Crystal, Space group, System, Method, Remark, Result, experiment
Ti4Pt4Ge3Si, Amm2, -, DD-RSH-CAM, -, theoretical E_g (direct) 1.428 eV, -
orthorhombic platinum monogermanide, -, (100) in-plane biaxial strain of +1.5%, SevenNet-0 (machine-learned potential), -, average volume per atom 17.0 Å³ per atom, unstrained PtGe (Pnma): volume 16.14 Å³/atom (diffraction)
Ba5Sb2OSe, P4/mmm, -, MACE-MPA-0 (machine-learned potential), -, average volume per atom 38.0 Å³ per atom, -
Rb2K2SeS, Pmn21, (010) in-plane biaxial strain of +0.5%, GGA-PBEsol, without LO-TO splitting, highest-frequency Γ mode without LO–TO splitting 182 1/cm, -